First-principles data

r2SCAN meta-GGA gives Th5Be4Ga2Ge2Si3 [P-6m2, no. 187] a calculated VBM–CBM gap of 0.0 eV.
G0W0 with spin-orbit coupling predicts that mercury titanate [R-3c, no. 167] has a calculated VBM–CBM gap of 2.5 eV.
HSE06 hybrid DFT gives Na2BiNbO6 [R-3] a calculated VBM–CBM gap of 3.4 eV.
PBE0 predicts that ilmenite-type ZnTiO3 [R-3] has a calculated VBM–CBM gap of 5.6 eV. In experiments on it, the band gap is 3.1 eV.
r2SCAN meta-GGA gives V17Si40 [P1, no. 1] a calculated VBM–CBM gap of 0.0 eV.
HSE06 hybrid DFT gives Bi3NiGe2Sb3O18 [P321, no. 150] a calculated VBM–CBM gap of 2.1 eV.
r2SCAN meta-GGA predicts that MnNi5 [Cmmm, no. 65] has a calculated VBM–CBM gap of 0.0 eV.
HSE06 hybrid DFT gives Ag6BiSbS8 [P-42m, no. 111] a calculated VBM–CBM gap of 0.3 eV.
HSE06 hybrid DFT predicts that Ba3SiTe5 [P4/ncc, no. 130] has a calculated VBM–CBM gap of 1.4 eV.
r²SCAN+rVV10 predicts that NaHf8Cu4Si8As4Te2Se2Cl [P4/nmm, no. 129] has a calculated VBM–CBM gap of 0.0 eV.
r2SCAN meta-GGA predicts that NaCu2Ta4O12 [P-4m2, no. 115] has a calculated VBM–CBM gap of 0.0 eV.
HSE06 hybrid DFT gives lead hafnium oxide [R3c, no. 161] a calculated VBM–CBM gap of 4.1 eV. As measured, PbHfO3 (perovskite, Pbam) has a band gap of 3.4 eV (optical measurement).
r²SCAN+rVV10 predicts that OsTeS [Pbca] has a calculated VBM–CBM gap of 0.4 eV.
HSE06 hybrid DFT predicts that Rb3BaGd2Lu2O7N [Cm, no. 8] has a calculated VBM–CBM gap of 2.8 eV.
HSE06 hybrid DFT predicts that costibite CoSbS [Pmn21] has a calculated VBM–CBM gap of 0.6 eV. As measured, CoSbS (Pbca) has a band gap of 0.69 eV (polycrystal, Arrhenius slope of the intrinsic resistivity above 700 K).
HSE06 hybrid DFT predicts that zinc-blende GaP [F-43m] has a calculated VBM–CBM gap of 2.3 eV. In the lab, GaP (F-43m) shows a band gap of 2.25 eV (zincblende, indirect).
DD-r²SCANH with spin-orbit coupling gives CdHfO3 [Pnma] a calculated VBM–CBM gap of 4.9 eV.
r²SCANh gives PbCu16In8B7Se31Cl [P1, no. 1] a calculated VBM–CBM gap of 1.4 eV.
r²SCAN+rVV10 gives lithium aluminum ditelluride [R3, no. 146] a calculated VBM–CBM gap of 2.7 eV.
HSE06 hybrid DFT predicts that NaMg2GaTe4 [Pc, no. 7] has a calculated VBM–CBM gap of 2.4 eV.
r2SCAN meta-GGA gives Nb2VN3 [P-62m, no. 189] a calculated VBM–CBM gap of 0.0 eV.
HSE06 hybrid DFT predicts that KSiH3S [C2/m, no. 12] has a calculated VBM–CBM gap of 4.8 eV.
HSE06 hybrid DFT gives Li2La8Si6O24(O2) [P3, no. 143] a calculated VBM–CBM gap of 4.6 eV.
r2SCAN meta-GGA predicts that SrCu2SiSe4 [I-42m, no. 121] has a calculated VBM–CBM gap of 1.0 eV.